Simulation summary

| Compound | Space group | System | experiment | Functional | Remark | Volume [Å³ per atom] |
|---|---|---|---|---|---|---|
| Janus SnSSe | P3m1 | - | - | LDA | - | 23 |
| YPb3 | Pm-3m, no. 221 | - | volume 28.05 Å³/atom (diffraction) | PBEsol | - | 28 |
| ilmenite-type MnSnO3 | R-3 | -0.75% biaxial strain in the (0001) plane | unstrained MnSnO3 (R-3): volume 12.02 Å³/atom (diffraction) | r²SCAN | - | 12 |
| TiWCN | P3m1, no. 156 | - | - | PET-OMat-S (machine-learned potential) | - | 10 |
| WMoS4 | P-6m2 | - | - | GFN1-xTB (tight binding) | doubtful: it relaxed to a cell whose proportions differ from the given one's by over 8% | 17 |
| Cs2NaFeF6 | Fm-3m, no. 225 | biaxial ε∥ = -4.5%, (001) plane | unstrained Cs2NaFeF6 (Fm-3m): volume 16.68 Å³/atom (diffraction) | PBEsol | - | 16 |
| Al2B4N5Sb | Amm2, no. 38 | - | - | rev-vdW-DF2 | - | 13 |
| Ir3Co7 | P3m1, no. 156 | biaxial ε∥ = +1%, (0001) plane | - | PET-OMat-S (machine-learned potential) | - | 12 |
| ScHfRu2 | P4/mmm, no. 123 | - | - | PET-MAD-S 1.6 (machine-learned potential) | - | 17 |
| Al3AsSb2 | P3m1, no. 156 | - | - | LDA | - | 26 |
| ZrSiC2 | P63mc | - | - | PBE | - | 13 |
| rutile GeO2 | P42/mnm | - | volume 9.26 Å³/atom (diffraction) | rSCAN | - | 9 |
| LiCuH2 | P4/mmm, no. 123 | - | - | MACE-MPA-0 (machine-learned potential) | - | 8 |
| Li2GeWS6 | R3 | - | - | PET-MAD-S 1.6 (machine-learned potential) | - | 19 |
| chalcopyrite CuBS2 | - | - | - | LDA | - | 14 |
| Li2MgPbGe2 | R3m, no. 160 | - | - | PET-OMat-S (machine-learned potential) | - | 22 |
| Pb2ZrSnO6 | Cm | - | - | SevenNet-0+D3(BJ) (machine-learned potential) | - | 14 |
| lithium zinc antimonide | P4/nmm, no. 129 | - | - | r²SCAN | - | 21 |
| rock-salt CdTe | Fm-3m | -3% biaxial strain in the (001) plane | unstrained CdTe (F-43m): volume 34.01 Å³/atom (diffraction) | MACE-MPA-0 (machine-learned potential) | - | 28 |
| Pb4SSeTe2 | Pmm2, no. 25 | - | - | PBE | - | 32 |
| zinc-blende ZnS | F-43m | +1% uniaxial strain along [110] | unstrained ZnS (F-43m): volume 19.78 Å³/atom (diffraction) | r2SCAN+D3(BJ) | - | 19 |
| InNa3Se2 | Pmmm, no. 47 | external pressure of 0.5 GPa | - | LDA | doubtful: the k-mesh, or the interpolation on it, may be too coarse | 29 |
| HfWO4 | Pc, no. 7 | - | - | PBEsol | - | 11 |
| CaMgNCl | I-4m2 | - | - | PET-MAD-S 1.6 (machine-learned potential) | - | 17 |